DFT results

Calculations on rock-salt AgCl in Fm-3m (-1.6% uniaxial strain along [111]) with r²SCAN yield an average volume per atom of 21.3 Å³ per atom. Measurements on unstrained AgCl (Fm-3m) find a volume of 21.33 Å³/atom (diffraction). Calculations on TaSnSi2CGe3 in Cm with GGA-PBEsol (remark: without LO-TO splitting) yield a highest-frequency Γ mode without LO–TO splitting of 785 cm⁻¹. With PBEsol+DMFT, we obtain for 3R-MoS2 in R3m a largest long-lived d-shell local moment in the paramagnetic state of 0.000 μ_B and a max. d-shell μ_inst of 1.720 μ_B. With SevenNet-l3i5 (machine-learned potential), we obtain for HfZr2C3 in P3m1 (+1.6% biaxial strain in the (0001) plane) an average volume per atom of 16.7 Å³ per atom.